PET-OMat-S (machine-learned potential) predicts that Sc3InS6 in R3 has an elastic constant C44 of 33.18 GPa, a Poisson's ratio (Hill average) of 0.327, a longitudinal speed of sound in a polycrystal of 5.909 km/s, a transverse speed of sound in a polycrystal of 2.995 km/s and an elastic Debye temperature of 358.2 K.
r2SCAN+SOC gives Ca1 Ga4 La1 in F-43m a formation energy of -0.55 eV/atom.
DFT (PBEsol) gives YbNiPtAs2 in P4/mmm (2 + 2 superlattice) a volume of 17.1 Å³/atom.
HSE06+D3(BJ) gives an ultrathin sheet of Hg1 Se2 Sn1 (remark: doubtful) an ionization energy of 5.14 eV.
hybrid DFT (HSE06) gives Au1 Cs1 Hg1 Se1 Te1 in Aem2 ((1+1) SL) (remark: doubtful: two programs disagree under PBEsol) a lattice constant a of 6.958 Å.
hybrid DFT (HSE06) gives Hf1 Pd3 in Pm-3m a computed band gap of 0.00 eV.
Experimentally, CdTiO3 (Pna21) has a volume of 11.03 Å³/atom (diffraction). BEEF-vdW gives CdTiO3 in R3c a volume of 11.9 Å³/atom.
r2SCAN+rVV10 predicts that Ni1 Y1 in P63/mmc has a computed band gap of 0.00 eV.
r2SCAN+D3(BJ) predicts that Nb1 S1 Se1 in P-3m1 ((2+2) SL) has a volume of 20.5 Å³/atom.
optB88-vdW gives B1 N1 Nb4 P2 in P-3m1 ((1+1) SL) a density of states within about 0.4 eV of the Fermi level of 0.409 states/eV per atom.
DFT (PBEsol) predicts that MoRuSi in Pnma has a formation energy of -0.43 eV/atom.
r2SCAN-L predicts that K2 Na2 Po1 Te1 in P4mm ((1+1) SL) has a median energy of the optical transitions of 4.802 eV.
MACE-MPA-0 (machine-learned potential) predicts that Fe1 Mn1 P2 Ta8 in P4/m ((2+2) SL) has a formation energy of -0.41 eV/atom.
mBEEF predicts that ThSi2-type YSi2 in I41/amd has a density of states within about 0.4 eV of the Fermi level of 0.416 states/eV per atom.
PBEsol0 gives scheelite-type HfGeO4 a computed band gap of 6.86 eV.
mTASK predicts that MgZnS2 in P3m1 (3 + 3 superlattice) has a computed band gap of 4.43 eV.
DFT (r2SCAN) gives Al2 Ga2 S1 Se3 Te2 in Cm ((1+1) SL) a mean electron effective mass of 0.35 m_e.
DFT (r2SCAN) gives Ge1 Ru4 Si1 in P21/c ((2+2) SL) a computed band gap of 0.00 eV.
In the lab, SnO2 (P42/mnm) shows a volume of 11.92 Å³/atom (diffraction). MACE-MPA-0 (machine-learned potential) gives rutile SnO2 in P42/mnm a volume of 12.5 Å³/atom.
DFT (r2SCAN) gives Ir2 Mg1 Sn2 in Pmmn a lattice constant a of 4.328 Å, a lattice constant b of 4.454 Å, a lattice constant c of 9.762 Å, a density of 11.40 g/cm³, a mean distance to the nearest neighbour of 2.698 Å and a mean distance from Mg to its 12 nearest neighbours of 2.954 Å.
DFT (PBEsol) predicts that Co1 Fe1 Pt6 in Fm-3m ((1+1) SL) has a formation energy of -0.11 eV/atom.
When W2C (P-3m1) is measured, the formation enthalpy is -26.4 kJ/mol (298 K). DFT (r2SCAN) gives ζ-Fe2N-type W2C a formation energy of -0.03 eV/atom.
DFT (r2SCAN) predicts that Bi1 Lu2 O2 in I4/mmm has a formation energy of -2.89 eV/atom.
vdW-DF3-opt2 gives TaNi in Pmma a density of states within about 0.4 eV of the Fermi level of 0.979 states/eV per atom.